Calculated properties

1. rhombohedral AgTaO3 (silver tantalate) (R-3c): r2SCAN+rVV10 bulk modulus K 202 GPa
2. CaV3O8 (P21/m): r2SCAN+U shear modulus G 48 GPa, modulus of elasticity 120 GPa
3. defect chalcopyrite In2HgTe4: HSE06 hybrid DFT theoretical electronic band gap 1.30 eV; vs experiment: band gap 0.86 eV
4. Li5Al3B2Te10 (I-4): B3LYP magnetization M 0.00 Bohr magnetons per atom
5. Cs2PbGe (I41/a): r2SCAN meta-GGA LTC in the direction of easiest heat flow at room temperature from the phonon Boltzmann equation at the r2SCAN level 0.21 W/m·K
6. monoclinic Y2SrTe4 (P2/m): HSE06 hybrid DFT theoretical smallest valence-to-conduction band separation at the same k-point 1.33 eV
7. Bi2MnTiO6 (Pm): r2SCAN+U formation energy per atom -2.08 eV atom⁻¹
8. wurtzite aluminum arsenide (P63mc), temperature: 300, bands: hse06, carriers: holes, doping: 19: perturbation theory (r2SCAN) clamped-ion permittivity ε_∞ used for AMSET transport calculations 8.2
9. Ba2AlNbO6 (Fm-3m), temperature: 300: Boltzmann equation in r2SCAN average lattice thermal conductivity at room temperature from the Boltzmann transport equation with r2SCAN 9.03 W/m·K, lattice thermal conductivity along the least conductive direction at room temperature (r2SCAN) 9.00 W/m·K, r2SCAN Boltzmann-transport lattice thermal conductivity anisotropy (highest/lowest direction) at room temperature 1.00, average phonon broadening relative to mode frequency at room temperature from the BTE with the r2SCAN functional 1.88 %, r2SCAN BTE coherent share of κ_lat at room temperature 5.58 %
10. monoclinic ordered HgAs1.5P0.5(021) surface (C2): r2SCAN meta-GGA E_surf 0.37 J m⁻²
11. elpasolite-type K2LiFeF6 (Fm-3m), (221) surface: r2SCAN meta-GGA E_surf 0.49 J m⁻²
12. monoclinic V2MnF6 (C2/m), temperature: 300: Boltzmann equation in r2SCAN+U average frequency-normalised phonon broadening at room temperature at the r2SCAN+U level 1.8 %, off-diagonal share of the phonon thermal conductivity at room temperature in an r2SCAN+U BTE calculation 3.69 %